Calculations on the Ca2HfO4 (100) surface (Pbam) (8.5-Å-thick slab) with mTASK yield an ionization potential of 5.4 eV. Calculations on a sheet of Nb3TeCl7 with DFT (r2SCAN) (remark: doubtful) yield an ionization potential of 5.7 eV. Calculations on the In3PAs2 (100) surface (I-4m2) (8.5-Å-thick slab) with hybrid DFT (HSE06) yield an ionization potential of 5.4 eV. Calculations on the RbLiTeCl6 (11-20) surface (P312) (9.9-Å-thick slab) with mBEEF yield an ionization potential of 6.9 eV. With BLYP, we obtain for a 2D form of GaSe an ionization potential of 5.6 eV. Calculations on the Ga2Al3As2Sb3 (11-20) surface (R3m) (6.3-Å-thick slab) with TASK yield an ionization potential of 5.2 eV. Calculations on a Zn substitutional on Hg in a sheet of CdHgTe2 (1 out of 8) with hybrid DFT (HSE06) yield an ionization potential of 6.0 eV. Calculations on the La2OSe2 (100) surface (Cmc21) (4.2-Å-thick slab) with hybrid DFT (HSE06) yield an ionization potential of 6.4 eV. With DFT (PBEsol), we obtain for the SrCaNCl (11-20) surface (R3m) (7.5-Å-thick slab) an ionization potential of 2.7 eV. With mTASK, we obtain for the (11-20) surface of BaHfP2 (R-3m) (5.8 Å film) an ionization potential of 2.7 eV. With HISS, we obtain for the InGaAs2 (100) surface (P-4m2) (6.2-Å-thick slab) an ionization potential of 5.5 eV. With DFT (r2SCAN), we obtain for the (11-20) surface of CsO3Cl (R3m) (9.5 Å film) an ionization potential of 6.7 eV. With HISS, we obtain for a (100)-oriented film of Na3H2I (~9 Å thick, indexed on the ordered crystal's axes, outermost Na replaced by Rb) an ionization potential of 4.5 eV. Calculations on a 2D form of TiSnSe4 (P2/c) (1 monolayer) with r2SCAN+D3(BJ) yield an ionization potential of 6.1 eV. With DFT (PBEsol), we obtain for the SrFeO2Cl (110) surface (C2/m) (10.8-Å-thick slab) (remark: not the ground state) an ionization potential of 3.9 eV. With DFT-LDA, we obtain for the perovskite CaSnO3 (100) surface (5.7-Å-thick slab) an ionization potential of 5.9 eV. As measured, CaSnO3 (Pnma) has an ionisation energy of 8.207 eV (film, 17 nm, in situ UPS).